Calculated properties

With BEEF-vdW, we obtain for r-BN (at 3 GPa) a mean atomic volume of 8.7 A^3/atom. When BN (F-43m) at ambient pressure is measured, the volume is 5.91 Å³/atom (diffraction). With DFT (PBEsol), we obtain for orthorhombic Ni₄Sr₂GeP₃ in Amm2 (remark: doubtful: it relaxed to a cell whose proportions differ from the given one's by over 8%) a mean atomic volume of 15.7 A^3/atom. Calculations on orthorhombic SnAg₇ in Fmmm with PET-OMAD-S (machine-learned potential) yield a mean atomic volume of 17.3 A^3/atom. With hybrid DFT (HSE06), we obtain for monoclinic HgPb₅Se₆ in C2/m (-0.75% biaxial strain in the (001) plane) a mean atomic volume of 28.3 A^3/atom.